Calculated properties

At the DFT (PBE) level, chalcopyrite zinc germanium diarsenide (+1% uniaxial strain parallel to [001]) (remark: without LO-TO splitting) shows a maximum zone-center phonon frequency (no LO-TO splitting) of 255 cm-1. When unstrained ZnGeAs2 (I-42d) is measured, the highest zone-centre phonon is 276 cm⁻¹ (room-temperature micro-Raman).
At the SevenNet-l3i5+D3(BJ) (machine-learned potential) level, Cd2AsI (R3m) (remark: without LO-TO splitting) shows a maximum zone-center phonon frequency (no LO-TO splitting) of 200 cm-1.
According to GFN1-xTB (tight binding), wurtzite gallium mononitride ((112̄0) in-plane biaxial strain of -1.5%) has a lowest zone-center optical phonon frequency (negative if imaginary) of 95.32 cm-1.
According to PET-MAD-S 1.6 (machine-learned potential), ScIn3N4 (P3m1) (-0.8% biaxial strain in the (0001) plane) has an E_strained − E_unstrained of 1.500 meV/atom and a direction-averaged in-plane stress σ_ip (positive for tension) of -1.945 GPa.